Calculations on Ga12Si36C36PN11 (Cm) with r2SCAN meta-GGA yield a total magnetic moment per atom of 0.00 μ_B/atom. With the study of adsorption in HSE06 (starting from r²SCAN+rVV10's structures), we obtain for the (1 0 1) face of Ag2 Cd1 Ge1 Se2 Te2 (C2) (slab: large) a CO adsorption energy (HSE06) of -0.13 eV. Calculations on the (01-13) face of Ge2 La1 Mg6 (P-3m1) with r2SCAN meta-GGA yield a surface energy per unit area of 0.63 J/m2. With optB88-vdW, we obtain for the (10-17) face of S2 Sb4 Se1 (R-3m) a surface energy per unit area of 0.49 J/m2. Calculations on Th5CSb3 (P63/mcm) with r2SCAN meta-GGA yield a volume of 27.0 Å3/atom. With r2SCAN meta-GGA, we obtain for the (1 1 1) face of Ir1 Si1 V6 (Pm-3) a surface energy per unit area of 2.92 J/m2. With the study of a defect in DD-RSH-CAM (with r²SCAN's lattice and size correction), we obtain for Ti on Ta's site in Li5TaO5 (C2/m) a depth of the defect donor level below the conduction band edge (DD-RSH-CAM functional) of 5.13 eV, a defect acceptor ionization energy E<sub>A</sub> − E<sub>V</sub> from DD-RSH-CAM of 2.45 eV and a depth of the deepest CTL from the closest band edge (DD-RSH-CAM functional) of 2.45 eV. Calculations on the (1 0 0) face of Au4 O5 Sb2 (Pnna) with r2SCAN meta-GGA yield a surface energy per unit area of 0.38 J/m2. With r²SCAN+rVV10, we obtain for the (1 2 0) face of carbon monoxide (CO) (Pnma) a surface energy per unit area of 0.06 J/m2. With r2SCAN meta-GGA, we obtain for Hg6 O7 Si2 (C2/m) a high-frequency dielectric constant ε<sub>∞</sub> (r2SCAN) of 5.27. With r²SCAN+rVV10, we obtain for Ba2 S8 Zr3 (C2/m) a crystallographic density D<sub>x</sub> of 3.76 g/cc, a formation energy with respect to competing phases of 52 meV atom⁻¹ and a cohesive energy (E<sub>coh</sub>) of 5.62 eV per atom. Calculations on zincblende aluminium phosphide with the study of doping limits (r²SCAN, against HSE06's band edges) yield an upper limit of the Fermi level under n-type doping, measured down from the CBM of -1.05 eV, a Fermi-level limit for hole doping, measured upward from the top of the valence band of -0.06 eV and a lower of the two doping limits, each measured into the gap from its band edge of -1.05 eV. Calculations on Ag2 Hg1 S3 Se1 Sn1 (P1) with G0W0 with spin-orbit coupling yield a calculated bandgap energy of 1.06 eV. With r2SCAN meta-GGA, we obtain for the (0 1 0) face of Pt3 Sb2 (Ibam) an oxygen adsorption energy calculated with the r²SCAN functional of 1.76 eV, an energy of adsorption of OH (r²SCAN meta-GGA) of 0.27 eV and a r2SCAN adsorption energy of O relative to that of OH of 1.48 eV. Calculations on the (110) surface of Sm2Ti2O7 (Fd-3m) with band alignment in G0W0 (on r²SCAN's bands) (remark: 4f levels left out) yield a quasiparticle ionisation energy (IE) from G_0W_0 of 7.11 eV and a depth of the G0W0 conduction band minimum below the vacuum level at the most stable surface of 2.32 eV. Calculations on O8 Sr6 Zr1 (Fm-3m) with r²SCAN+rVV10 yield a bulk modulus B of 96 GPa. Calculations on Co6Ni5 (P-1) with r2SCAN meta-GGA (remark: 73% if the elements aren't told apart) yield a Wulff area fraction of the main facet family of 19 %. Calculations on Pr1 Sc1 Si1 (I4/mmm) with r²SCAN+rVV10 (remark: 4f moments left out) yield a largest site-resolved magnetic moment of 0.25 Bohr magnetons, a spontaneous magnetization of 0.16 T, a magnitude of the spin polarization at the Fermi level of 46 % and an E(lowest non-FM order) − E(FM) of 12 meV per magnetic atom. With HSE06 hybrid DFT, we obtain for K3 Mn2 O8 (P2<sub>1</sub>/m) an enthalpy of formation of -1.27 eV per atom. Calculations on Bi1 Nb1 Ti2 (P4<sub>2</sub>/mmc) with r2SCAN meta-GGA yield a volume of 18.9 Å3/atom. Calculations on osmium monoboride (OsB) (P-6m2) with r2SCAN meta-GGA yield a total magnetic moment per atom of 0.00 μ_B/atom. Calculations on 4H-tin(IV) sulfide with G₀W₀@r²SCAN yield a calculated G₀W₀ quasiparticle band gap of 2.15 eV. As measured, it has a band gap of 2.22 eV (4-layer polytype, optical absorption). Calculations on the (0 1 0) face of Na1 Se3 Sn2 (Immm) with r²SCAN+rVV10 yield a surface energy per unit area of 0.40 J/m2. Calculations on MgRhSi (Pnma) with r²SCAN+rVV10 yield a G-modulus of 59 GPa and a Young's modulus of elasticity of 156 GPa. With r2SCAN meta-GGA, we obtain for YRuGa3 (Pm-3m) a formation energy E<sub>f</sub> of the most favorable swap defect between two different elements of 1.91 eV. With the study of adsorption in HSE06 (starting from r²SCAN's structures), we obtain for the (2 1 0) face of Co1 Nb1 Si1 (Pnma) a ΔE_O* (HSE06) of -1.201 eV. With r²SCAN+rVV10, we obtain for the (0 1 0) face of Ga1 Ge1 Hf1 (Cmcm) a surface energy per unit area of 1.41 J/m2. Calculations on Hg1 In2 Se3 (R3m) with r²SCAN+rVV10 yield a bulk modulus B of 31 GPa. Calculations on Y15ScAu16 (Fm-3m) with r2SCAN meta-GGA yield a volume of 22.8 Å3/atom. Calculations on Hf2PdAl3 (P63/mmc) with r2SCAN meta-GGA yield a crystallographic density D<sub>x</sub> of 8.93 g/cc, a formation energy with respect to competing phases of -31 meV atom⁻¹, a cohesive energy (E<sub>coh</sub>) of 5.28 eV per atom and a density of states at the Fermi level of 0.59 per eV per atom. Calculations on erbium pyrogermanate (Er<sub>2</sub>Ge<sub>2</sub>O<sub>7</sub>) (Fd-3m) with HSE06 hybrid DFT (remark: without spin-orbit coupling) yield a minimum direct CB1–CB2 splitting near the CBM (HSE06, up to 5 eV) of 1.50 eV. Calculations on hexagonal Sc3In (P63/mmc) with r2SCAN meta-GGA yield an enthalpy of formation of -0.38 eV per atom.